Computed values

Calculations on the (001) SrOsAl4 surface (Pmma) with r2SCAN yield a work function of 2.58 eV.

Calculations on the (113) NbPt5Si surface (P4/mmm) with r²SCAN+rVV10 yield a work function of 5.23 eV.

Calculations on the (105) CrTiN2 surface (I4_1/amd) with r2SCAN yield a work function of 3.32 eV.

With r2SCAN, we obtain for the (301) CsRh3O6 surface (C2/m) a work function of 4.12 eV.

Calculations on the (021) CaGa4 surface (C2/m) with r2SCAN yield a work function of 3.93 eV.

Calculations on the (210) ErCl2 surface (F-43m) with r²SCAN+D4 yield a work function of 2.98 eV.

With PBEsol, we obtain for the (001) La2Au surface (Pnma) a work function of 2.68 eV.

With r²SCAN+rVV10, we obtain for the (11-1) BaCuN surface (C2/c) a work function of 1.93 eV.

With r²SCAN+rVV10, we obtain for a (0001)-oriented surface of moncheite (PtTe2) a work function of 4.49 eV. Experimentally, PtTe2 (1T, P-3m1) has a work function of 4.65 eV (single crystal, (001) face, ultraviolet photoelectron spectroscopy).

Calculations on the (103) SrCu2Ge2 surface (I4/mmm) with r2SCAN yield a work function of 3.63 eV.

With r2SCAN, we obtain for the (210) Heusler Rh2MnSi surface a work function of 4.18 eV.

Calculations on the (101) surface of L10 FePt (P4/mmm) with r2SCAN yield a work function of 4.74 eV.

Calculations on the (001) surface of TbNiB (P4/nmm) with r2SCAN yield a work function of 3.32 eV.

Calculations on the (112) LaCuSb2 surface (P4/nmm) with r²SCAN+rVV10 yield a work function of 4.17 eV.

With r2SCAN, we obtain for the (001) surface of Sr2NiSi2 (C2/m) (no spin) a work function of 2.41 eV.

Calculations on the (20-1) Rh3Bi4 surface (C2/m) with r2SCAN yield a work function of 3.98 eV.